PBEsol gives TaMn2 [P63/mmc] a spin magnetic moment of Ta of 0.01 Bohr magnetons and a spin magnetic moment of Mn of 0.63 Bohr magnetons.

HSEsol predicts that tetragonal TlS [#140] has an atomic volume of 25.5 Å³/atom. Measurements on it find a volume of 25.76 Å³/atom (diffraction).

PBE0 gives ThOSe [#129] (with r2SCAN cell and atomic positions) a calculated lowest direct bandgap of 2.28 eV. In experiments on it, the band gap is 1.65 eV (single crystal, single-crystal optical absorption).

an optimally tuned hybrid with spin-orbit coupling gives wurtzite-stannite CdCu2GeS4 (with r2SCAN cell and atomic positions) a calculated lowest direct bandgap of 1.87 eV. As measured, it has a band gap of 2.05 eV (orthorhombic wurtzite-like, quoted from earlier experiment).

vdW-DF2 predicts that SnZnCu2Se4 [#121] has a heat of formation of -0.42 eV atom⁻¹. As measured, SnZnCu2Se4 (I-4) has a formation enthalpy of -391.91 kJ/mol (298 K, calorimetry from elements).

HSE06+D3 predicts that vacancy-ordered double perovskite Cs2TeBr6 [#225] has a calculated energy gap of 2.52 eV. As measured, it has an optical gap of 1.9 eV (powder, absorption edge).

rVV10 gives tetragonal WCaO4 a P-wave velocity of 4.72 km s⁻¹, a S-wave velocity V_S of 2.49 km s⁻¹ and a θ_Debye of 348 K. When it is measured, the longitudinal speed of sound is 4.616 km/s (tetragonal, 293 K, Hill average of single-crystal elastic constants), the transverse speed of sound is 2.465 km/s (tetragonal, 295 K, Hill average of measured adiabatic single-crystal elastic constants) and the Debye temperature is 349.1 K (tetragonal, 293 K, from elastic constants, Hill average of measured adiabatic single-crystal elastic constants).

PET-MAD (a learned potential that was trained on r2SCAN), at its own relaxed structure and not DFT's predicts that Li2B4O7 [#110] has a heat of formation of -2.60 eV atom⁻¹. Experimentally, it has a formation enthalpy of -804 kcal/mol (298 K).